Y4InGaN6 (P2/m, no. 10)
functional: PBEsol
remark: doubtful
electron effective mass: 0.37 electron masses

B2 NiAl (Pm-3m), +2% uniaxial strain along [110], other dimensions held
functional: PBEsol
theoretical band gap: 0.00 eV
experiment: unstrained NiAl (CsCl structure, Pm-3m): band gap = 0 eV (metallic, no gap)

Be2Si2Bi3Sb (C2, no. 5)
functional: r²SCAN
density: 6.435 g/cm³
mean distance to the nearest neighbour: 2.515 Å
lattice constant a: 13.35 Å
lattice constant b: 5.970 Å
lattice constant c: 5.948 Å
β of the conventional cell: 116.4 °

TeO2 (Fdd2, no. 43)
functional: HSE06
theoretical smallest direct gap: 5.181 eV
experiment: TeO2 (alpha-TeO2 (paratellurite), P41212): smallest direct gap = 3.79 eV (powder, diffuse reflectance spectroscopy)

Cu7In (Fm-3m, no. 225), in the unit cell of Pt7In
functional: PBEsol
density of states within about 0.2 eV of the Fermi level: 0.265 states/eV per atom

Cs2TiF6 (Fm-3m, no. 225)
functional: B3PW91
onset of strong absorption (10 per μm): 7.661 eV
reflectance at 589 nm: 3.948 %
refractive index at 589 nm: 1.496
extinction coefficient at 589 nm: 0.000
refractive index at 193 nm: 1.667
extinction coefficient at 193 nm: 0.000

Sr2CaGaN3 (P4/mmm, no. 123), +1.8% [110]/[001] shear strain
functional: r2SCAN+D4
energy relative to the unstrained cell: 0.606 meV/atom
shear stress: 0.592 GPa

CSi2 (P2/m, no. 10)
functional: PBEsol
density of states within about 0.4 eV of the Fermi level: 0.174 states/eV per atom

Ba4SSe3 (Cmmm, no. 65), +1.2% (100) biaxial strain
functional: HSE06
theoretical smallest direct gap: 2.883 eV

Ra2LaSbO6 (R-3, no. 148), under uniaxial strain of -1.5% in the [11-20] direction
functional: r²SCAN
remark: doubtful
static dielectric constant: 23.4

CaPdF6 (Fm-3m), +3% biaxial strain in the (111) plane
functional: HSE06
theoretical band gap: 4.29 eV

ScZnGaO4 (Imma, no. 74)
functional: HSE06
theoretical smallest direct gap: 4.554 eV